Simulation summary

PBEsol predicts that a 2D form of gold(I) bromide has a lattice parameter a of 5.752 angstrom, a unit-cell parameter b of 5.872 angstrom and a distance between the outermost atomic planes of 4.012 angstrom.
PBEsol gives C_N (site 3 of 3) in Sc5InN6 (P-3m1, #164) (1 out of 18) a lattice parameter a of 3.200 angstrom, a lattice constant c of 15.55 angstrom, an average bond length at the dopant site (6 nearest neighbors) of 2.272 angstrom and a change in cell volume per atom of 0.629 %.
r²SCAN gives Sn substituting for Cd in MgCdZn2O4 (Amm2) (1 in 4) a lattice parameter a of 3.299 angstrom, a unit-cell parameter b of 7.798 angstrom, a lattice constant c of 8.264 angstrom, an average bond length at the dopant site (4 nearest neighbors) of 2.277 angstrom and a change in cell volume per atom of -1.511 %.
PBE+D3(BJ) gives ZrSSe (P63mc, #186) a lattice parameter a of 3.604 angstrom and a lattice constant c of 12.23 angstrom.
PBEsol predicts that Hf2Zr2C3N (R-3m, #166) has a lattice parameter a of 3.265 angstrom and a lattice constant c of 31.89 angstrom.
PBEsol gives TaNbCN (P3m1, #156) a lattice parameter a of 3.010 angstrom and a lattice constant c of 5.445 angstrom.
PBEsol predicts that GaIn3Sb4 (Amm2) has a lattice parameter a of 4.540 angstrom, a unit-cell parameter b of 9.090 angstrom and a lattice constant c of 12.84 angstrom.
Experiment gives Ca4Bi2O (I4/mmm) a = 4.719 Å. r²SCAN predicts that anti-K2NiF4-type Ca4Bi2O has a lattice parameter a of 4.743 angstrom, a lattice constant c of 16.52 angstrom, a ρ of 5.309 g/cm^3, an average nearest-neighbour interatomic distance of 2.714 angstrom and an average distance from Bi to its 9 nearest neighbors of 3.335 angstrom.
PBE predicts that Li_Zn in Cd2ZnTe3 (P3m1, #156) (1 out of 4) has a lattice parameter a of 4.579 angstrom, a lattice constant c of 11.24 angstrom, an average bond length at the dopant site (4 nearest neighbors) of 2.767 angstrom and a change in cell volume per atom of -0.126 %.
PBE gives C substituting for N in δ′-NbN (P63/mmc) (1 in 18) a lattice parameter a of 2.989 angstrom, a lattice constant c of 5.553 angstrom, an average bond length at the dopant site (6 nearest neighbors) of 2.204 angstrom and a change in cell volume per atom of 0.191 %.
Experiment gives Cu (cubic, Fm-3m) a density of 8.92 g/cm³ (293 K). PBE predicts that hcp copper has a lattice parameter a of 2.571 angstrom, a lattice constant c of 4.195 angstrom, a ρ of 8.788 g/cm^3, an average nearest-neighbour interatomic distance of 2.570 angstrom and a minimum nearest-neighbour distance of 2.570 angstrom.
PBE gives B_Si (next to 3 Si and 1 Sn) in Si3Ge2Sn (P3m1, #156) (1 out of 12) a lattice parameter a of 3.977 angstrom, a lattice constant c of 10.03 angstrom, an average bond length at the dopant site (4 nearest neighbors) of 2.207 angstrom and a change in cell volume per atom of -4.176 %.